Computed values

rhombohedral Bi2Te2Se in R-3m, No. 166, (0001) plane strained biaxially by -3%; r2SCAN+rVV10; calculated Eg: 0.52 eV; vs experiment: unstrained Bi2Te2Se (tetradymite, rhombohedral, R-3m): band gap 0.26 eV (powder, 300 K, diffuse reflectance FT-IR)
BiInGa2O6 in R3; HSE06@PBE; calculated Eg: 2.95 eV
LuYZrTa in Pmm2, -1.5% biaxial strain in the (001) plane; revTPSS; calculated Eg: 0.00 eV
trigonal BiI3 (bismuth triiodide) in P-3, No. 147; HSE06@PBE; calculated Eg: 3.06 eV; vs experiment: BiI3 (R-3): optical gap 2.06 eV (the lowest bright exciton, at 50 K, by optical reflectance, on a single crystal)
KLiMn3O6 in C2; HSEsol (remark: doubtful: the run may have ended in a false, metastable or unconverged electronic or spin state); calculated Eg: 1.68 eV
monoclinic PbTeO3 (lead tellurite) in P21/m, No. 11, ε_[010] = -1%, uniaxial; HSE06@PBE; calculated Eg: 3.44 eV
monoclinic CaLa2NbO6 in P21/c, No. 14, at the lattice parameters of CaLa2TiO6; GGA-PBE; calculated Eg: 0.00 eV
tetragonal NaLaSbI in P4/mmm, No. 123; HSE06; calculated Eg: 0.34 eV
orthorhombic CaMgF4 in Cmmm, No. 65, ε_[100] = +3.6%, uniaxial; TPSS; calculated Eg: 7.12 eV
rhombohedral InAlTe3 in R-3, No. 148; WC; calculated Eg: 0.00 eV
w-boron nitride, (11-20) plane strained biaxially by -1.6%; GW (G₀W₀@PBE); calculated Eg: 6.65 eV; vs experiment: unstrained BN (hexagonal, P63/mmc): band gap 5.95 eV (single crystal, direct)
ScB2N3 in Amm2; HSE06; calculated Eg: 1.16 eV
orthorhombic ordered Si0.5Ge0.5NF in Cmmm, No. 65; PBE+D3(BJ); calculated Eg: 1.31 eV
monoclinic InAlS3 in Cm, No. 8, ε_[010] = -3%, uniaxial; B3LYP; calculated Eg: 2.04 eV
monoclinic LiV2O4 in P21/m, No. 11, ε_[001] = -1.5%, uniaxial; PBE+rVV10L; calculated Eg: 0.00 eV
orthorhombic ordered CsAuI1.5Cl1.5 in Fmm2, No. 42; HSE06@PBE; calculated Eg: 1.01 eV
rhombohedral ordered Mg0.5Zn0.5O in R-3m, No. 166; GW (G₀W₀@PBE); calculated Eg: 4.19 eV; vs experiment: Mg0.5Zn0.5O (alloy, P63mc): band gap 4.5 eV (film)
tetragonal La2S2Te in I4/mmm, No. 139, P = 2 GPa; GW (G₀W₀@PBE); calculated Eg: 1.72 eV
β-bismuth monoiodide in C2/m, No. 12, ε_[100] = +1%, uniaxial; HSE06@PBE; calculated Eg: 0.97 eV; vs experiment: unstrained BiI (C2/m): band gap 0.09 eV (ARPES)
trigonal In6P3As2Sb in P3m1, No. 156, -1.5% equibiaxial strain in (0001), other strain components zero; PBE0; calculated Eg: 0.63 eV
monoclinic ordered Ga1.5Al0.5O3 in Cm, No. 8, ε_[001] = +1.5%, uniaxial; GGA-PBEsol; calculated Eg: 2.20 eV; vs experiment: Ga1.5Al0.5O3 (alloy, monoclinic beta, C2/m): band gap 5.15 eV (film, XPS energy loss onset)
monoclinic ordered In0.75Al0.25P0.5As0.5 in Cm, No. 8, (100) plane strained biaxially by +1.5%; HSE06@PBE; calculated Eg: 1.19 eV
cubic MnS (manganese sulfide) in Fm-3m, No. 225, P = 2 GPa; r²SCAN; calculated Eg: 0.00 eV
monoclinic FePS3 (iron phosphorus trisulfide) in C2/m, No. 12, +2.4% equibiaxial strain in (001), other strain components zero; HSE06 (remark: not the ground state); calculated Eg: 2.70 eV